Pt4CoFe3 (space group C2/m), +1% uniaxial strain along [001]; EAM (force field); volume 12.9 Å³ per atom
NiFe7B4 (space group Amm2), at 2.5 GPa; PBE; volume 8.9 Å³ per atom
NaLiTa2O6 (space group R3); PBE (remark: doubtful: it includes the strain energy of another functional's geometry); formation energy -2.64 eV per atom
CuInSi (space group I4mm); rev-vdW-DF2; lattice constant a 2.983 Å; lattice constant c 11.72 Å; density 6.573 g/cm³; mean distance to the nearest neighbour 2.664 Å
Ni3PtTi4Si4 (space group Pm), +1.2% biaxial strain in the (001) plane; PBEsol (remark: doubtful: the average over energy may be far from the value at the Fermi level itself, and can even change the other way); density of states within about 0.4 eV of the Fermi level 0.528 states/eV per atom
ordered PtNiGe0.5Si1.5 (space group Pm), -0.8% biaxial strain in the (001) plane; PBEsol; density of states within about 0.2 eV of the Fermi level 0.328 states/eV per atom; energy relative to the unstrained cell 1.609 meV/atom; mean in-plane stress, positive in tension -2.232 GPa
ordered Mg0.5Zn0.5O (space group Pm), +2% biaxial strain in the (010) plane, other dimensions held; rigid-ion Morse (force field); energy relative to the unstrained cell 7.934 meV/atom; mean in-plane stress, positive in tension 5.156 GPa
ordered W0.5Mo0.5S2, isolated sheet, -1.5% biaxial strain in its plane; PBE; energy relative to the unstrained cell 7.542 meV/atom; mean in-plane stress, positive in tension -2.705 N/m
CdI2-type FeBr2, +1% uniaxial strain along [11-20]; LDA; volume 22.5 Å³ per atom; vs experiment: unstrained FeBr2 (P-3m1): volume = 25.63 Å³/atom (293 K, diffraction)
LiAsO3 (space group R-3c), +1% biaxial strain in the (0001) plane; PBEsol; electron effective mass 0.41 electron masses
BiTeF (space group P6_3mc); PBE+D3(BJ); electron effective mass 0.27 electron masses
AlBN2 (space group Pmma); r2SCAN (remark: doubtful: it includes the strain energy of another functional's geometry); formation energy -0.97 eV per atom
Al5In2P7 (space group I-4m2); PBEsol; formation energy -0.46 eV per atom
Co3La7 (space group P6_3mc); MACE-MPA-0 (machine-learned potential); shear modulus (Hill average) 14.83 GPa; Young's modulus (Hill average) 39.84 GPa; elastic constant C11 63.69 GPa; elastic constant C12 33.85 GPa; elastic constant C13 31.37 GPa; elastic constant C33 61.23 GPa
MoW2NbSe8 (space group Pmm2); PBE+D3(BJ); lattice constant a 3.314 Å; lattice constant b 12.62 Å; lattice constant c 5.742 Å; density 8.216 g/cm³; mean distance to the nearest neighbour 2.538 Å; shortest distance from W to its first shell of neighbours 2.531 Å
IrCoMo (space group Imma); SevenNet-l3i5 (machine-learned potential) (remark: without LO-TO splitting); highest zone-center phonon 369 cm⁻¹